Simulation summary

CuGaSTe (R3m, rhombohedral) (uniaxially strained by +1% along [0001]) was studied in DFT-PBEsol, where its strain-induced change in total energy equals 0.659 meV per atom and its σ_uniaxial (tensile > 0) equals 1.021 GPa.
K3GaS3 (P21/c, monoclinic) (lattice fixed to that of K3GaSe3) was studied in DFT-HSE06, where its theoretical lowest direct band-gap energy E_dir equals 3.487 eV.
Within RPBE, InGaN2 (Cm, monoclinic) is found to have a harmonic average of the effective mass of holes over crystal directions of 0.160 m_e.
2H-WSe2 (-3% (0001) biaxial strain) was studied in GFN1-xTB (tight binding), where its theoretical lowest direct band-gap energy E_dir equals 1.845 eV. As measured, unstrained WSe2 (2H, P63/mmc) has a smallest direct gap of 1.73 eV.
CrWB2 (Amm2, orthorhombic) was studied in DFT (LDA), where its density ρ equals 11.74 g/cm³, its average nearest-neighbor distance ⟨dNN⟩ equals 2.008 Å, its length of lattice vector a equals 2.972 Å, its cell parameter along the b axis equals 3.026 Å, its c lattice constant equals 8.100 Å and its ⟨dNN⟩ (Cr site, 7-fold coordination) equals 2.241 Å.
TiMo2SnS8 (C2/m, monoclinic) was studied in DFT-r2SCAN, where its atomic volume equals 21 A^3/atom.
Within DFT-PBE, WAs (I41md) is found to have an atomic volume of 17 A^3/atom.
Within DFT-PBEsol, Al4PSb2As (Pmm2, orthorhombic) (at p = 2 GPa) is found to have a lowest zone-center optical phonon frequency (negative if imaginary) of 57.56 cm⁻¹.
Ga4As3Bi (Pmm2, orthorhombic) (-1.5% (001) biaxial strain) was studied in DFT-PBEsol, where its theoretical band gap Eg equals 0.0 eV.
cubic perovskite BaTiO3 was studied in DFT-HSE06, where its theoretical band gap Eg equals 3.2 eV. As measured, it has a band gap of 3.41 eV (thermal gap from high-temperature equilibrium conductivity (above 600 C), conductivity minimum vs PO2).
Within DFT-PBEsol, cubic SrZrO3 (Pm-3m, cubic) is found to have a VRH shear modulus G of 99.58 GPa, an E_Hill of 249.8 GPa, an elastic tensor component C11 of 352.5 GPa, an elastic tensor component C12 of 77.93 GPa and an elastic tensor component C44 of 80.16 GPa. Measurements on SrZrO3 (perovskite, Pnma) find a Young's modulus of 170 GPa.
Within SevenNet-l3i5 (machine-learned potential), wurtzite HgTe (P63mc, hexagonal) ((11-20) in-plane biaxial strain of +2.4%, no out-of-plane cell relaxation) is found to have a lowest zone-center optical phonon frequency (negative if imaginary) of 23.77 cm⁻¹.
CuBr (P63/mmc, hexagonal) was studied in SevenNet-0 (machine-learned potential), where its E − E(Pa-3) equals -31.73 meV per atom.
Within DFT-PBE, TaNbSe8 (P422, tetragonal) (+2.4% (001) biaxial strain) is found to have an electronic density of states near the Fermi level (within about 0.2 eV) of 0.280 states/eV per atom, a strain-induced change in total energy of 9.376 meV per atom and an average in-plane stress (tensile positive) of 2.594 GPa.
Within DFT-r2SCAN, ZnHfF6 (Fm-3m, cubic) (remark: doubtful) is found to have a harmonic average of the effective mass of holes over crystal directions of 1.245 m_e.
Within SevenNet-l3i5 (machine-learned potential), CuGaS2 (R-3m) (-3% biaxial strain in the (0001) plane) is found to have an atomic volume of 15 A^3/atom. In experiments on unstrained CuGaS2 (I-42d), the volume is 18.75 Å³/atom (diffraction).
Au4InSn (C2, monoclinic) (-0.8% (001) biaxial strain) was studied in PET-MAD-S 1.6 (machine-learned potential) (remark: doubtful), where its atomic volume equals 21 A^3/atom.
R8 Si (R-3, rhombohedral) was studied in Tersoff (force field), where its elastic tensor component C44 equals 29.80 GPa, its VRH Poisson's ratio equals 0.308, its estimated Vickers hardness (empirical correlation) equals 6.049 GPa, its longitudinal sound speed in the polycrystalline material equals 7.508 km/s, its transverse sound velocity vt of the polycrystalline aggregate equals 3.953 km/s and its elastic Debye temperature θD equals 500.4 K. Measurements on Si (Fd-3m) find a transverse speed of sound of 5.84 km/s (approximate) and a Debye temperature of 640 K (bulk value). Measurements on Si (cubic, Fd-3m) find a Knoop hardness of 1150 kgf/mm², or 11.28 GPa (298 K). Measurements on Si (diamond structure, Fd-3m) find a longitudinal speed of sound of 8433 m/s. Measurements on Si (diamond, Fd-3m) find a Poisson's ratio of 0.27 (single crystal, 300 K).
Within DFT-r2SCAN, GeBi2Sb2Te7 (P3m1) (+3% biaxial strain in the (0001) plane, other dimensions held) is found to have an electron band mass of 0.16 m_e.
YSc2N3 (P-3m1, trigonal) was studied in DFT (LDA) (remark: doubtful), where its elastic tensor component C44 equals 153.1 GPa, its VRH Poisson's ratio equals 0.207, its longitudinal sound speed in the polycrystalline material equals 8.910 km/s, its transverse sound velocity vt of the polycrystalline aggregate equals 5.415 km/s and its elastic Debye temperature θD equals 780.7 K.
Within rSCAN, NaGe3 (Pm-3m, cubic) is found to have an atomic volume of 19 A^3/atom.
SnSb2Se2Te2 (R-3m, rhombohedral) was studied in PET-OMat-S (machine-learned potential) (remark: without LO-TO splitting), where its top zone-centre optical mode equals 169 cm⁻¹.
MnFeAl2 (P4/mmm, tetragonal) was studied in optB86b-vdW, where its electronic density of states near the Fermi level (within about 0.2 eV) equals 0.791 states/eV per atom, its average electron speed at the Fermi level equals 2.692 10⁵ m/s, its degree of spin polarisation around EF equals -57.21 % and its largest local spin magnetic moment μ_spin equals 2.149 Bohr magnetons.
A 2D sheet of C (uniaxially strained in-plane by +4%, normal to a shortest lattice vector, remaining dimensions unchanged) was studied in CHGNet 0.3.0 (machine-learned potential) (remark: without LO-TO splitting), where its top zone-centre optical mode equals 1135 cm⁻¹.
HfNbTi2O8 (P422, tetragonal) (-0.8% (100) biaxial strain) was studied in DFT-PBEsol, where its net magnetic moment μ equals 0.1 μB/atom.
Ga2AlAs2Sb (I-4m2, tetragonal) was studied in DFT-PBE, where its elastic tensor component C44 equals 43.65 GPa, its VRH Poisson's ratio equals 0.242, its estimated Vickers hardness (empirical correlation) equals 5.348 GPa, its longitudinal sound speed in the polycrystalline material equals 4.691 km/s, its transverse sound velocity vt of the polycrystalline aggregate equals 2.738 km/s and its elastic Debye temperature θD equals 306.5 K.
Ga8P5As3 (Pm) was studied in DFT-r2SCAN (remark: doubtful: it includes the strain energy of another functional's geometry), where its formation energy equals -0.5 eV/atom.
ScTaGa2As2 (F222, orthorhombic) was studied in DFT-PBEsol, where its length of lattice vector a equals 5.085 Å, its cell parameter along the b axis equals 8.753 Å, its c lattice constant equals 8.966 Å, its density ρ equals 8.574 g/cm³, its average nearest-neighbor distance ⟨dNN⟩ equals 2.670 Å and its minimum first-shell coordination distance d_min of Ta equals 2.697 Å.
Within DFT-PBE, a sheet of TaO2 is found to have a lowest zone-center optical phonon frequency (negative if imaginary) of 311.8 cm⁻¹.
Within DFT-PBEsol, AlGa2PAs2 (Imm2) (remark: doubtful) is found to have an electron band mass of 0.08 m_e.
Within DFT-PBE, SbP4TaO10 (Pc, monoclinic) is found to have a formation energy of -1.7 eV/atom.
Within DFT (LDA), Ti2CS (P63/mmc, hexagonal) is found to have an electronic density of states near the Fermi level (within about 0.2 eV) of 0.244 states/eV per atom.